Simulation summary

Calculations on ScPb2NbO6 (space group Pmm2) (-1.5% biaxial strain in the (010) plane) with B3LYP yield a computed E_g (direct) of 3.949 eV. Experimentally, unstrained ScPb2NbO6 (alloy, Pm-3m) has a band gap of 3.2 eV (optical absorption edge).
With GFN1-xTB (tight binding), we obtain for a two-dimensional crystal of platinum(IV) selenide (+1.5% biaxial strain in its plane) a minimum optical phonon frequency ω_min at the Γ point (imaginary modes negative) of 145.5 cm-1.
Calculations on HfTaC2 (space group P4/mmm) (at 10 GPa) with r2SCAN meta-GGA yield a near-Fermi-level density of states (DOS, window half-width ≈ 0.2 eV) of 0.245 states/eV per atom.
With PET-OMAD-S (machine-learned potential), we obtain for Rb3Y2P3 (space group R-3m) a bulk modulus B of 21 GPa.
Calculations on SrMg2CO (space group P3m1) (-1.6% biaxial strain in the (10-10) plane) with DFT (PBEsol) (remark: without LO-TO splitting) yield a highest optical phonon frequency at Γ of 515 cm-1.
Calculations on β-quartz silicon(IV) oxide (at 10 GPa) with DFT (PBE) yield a V/N of 13.2 Å3/atom. In experiments on SiO2 (P6222) at ambient pressure, the volume is 13.23 Å³/atom (diffraction).
Calculations on Sn5Pb7Si4 (space group P3m1) with DFT (PBE) (remark: doubtful: it includes the strain energy of another functional's geometry) yield a formation energy per atom of 0.33 eV atom⁻¹.
Calculations on InGaSe2 (space group I222) with r2SCAN meta-GGA yield a unit cell dimension a of 6.559 Å, a length of lattice vector b of 7.941 Å, a unit cell dimension c of 8.023 Å, a mass density of 5.444 g/cm³ and a mean nearest-neighbor separation of 2.670 Å.